Calculated properties

According to revPBE+D3, cubic erbium palladium antimonide (ErPdSb) in #216 has an average volume per atom of 22 Å^3/atom.

According to optB88-vdW, Fe3Al2Si4 in Cmcm has a formation energy from the elements of -0.4 eV atom⁻¹.

According to DFT (LDA), hexagonal NbAu2 intermetallic in #191 has a formation energy from the elements of -0.2 eV atom⁻¹.

According to optB88-vdW, L12 CrPt3 in Pm-3m has an average volume per atom of 15 Å^3/atom. In experiments on CrPt3 (Pm-3m), the volume is 14.52 Å³/atom (diffraction).

At the r²SCAN+rVV10, corrected for spin-orbit coupling level, tetragonal CsAuCl3 perovskite shows a calculated minimum vertical gap between the valence and conduction bands of 0.57 eV.

At the r²SCAN+D4 level, T′-Nd2CuO4 in I4/mmm (remark: the highest polar mode's) shows a TO phonon wavenumber at the Brillouin zone centre of 515 cm^-1.

According to r²SCAN+rVV10, rhombohedral RbTi2(PO4)3 in #167 has a bulk elastic modulus of 128 GPa. In the lab, it shows a bulk modulus of 104 GPa (R-3c, single crystal, high-pressure single-crystal XRD).

According to rev-vdW-DF2, tetragonal Na3WO4Cl in #129 has a formation energy from the elements of -2.2 eV atom⁻¹.

According to MS2, epsilon-iron monosilicide (remark: without LO-TO splitting) has a highest Γ-point phonon frequency of 489 cm^-1. Measurements on it find a highest zone-centre phonon of 436 cm⁻¹ (cubic B20, Raman scattering).

According to PBE+D3, antifluorite potassium telluride has an average volume per atom of 44 Å^3/atom. Experimentally, K2Te (Fm-3m) has a volume of 45.15 Å³/atom (diffraction).

According to DFT-PBEsol, antifluorite potassium oxide has a unit-cell parameter a of 6.336 Å. Experiment gives K2O (Fm-3m) a = 6.436 Å (anti-fluorite, 298 K).

According to DFT-PBEsol, brown phase BaNd2CuO5 has a static relative permittivity of 23. In experiments on it, the static permittivity is 22.1 (ceramic, microwave frequency).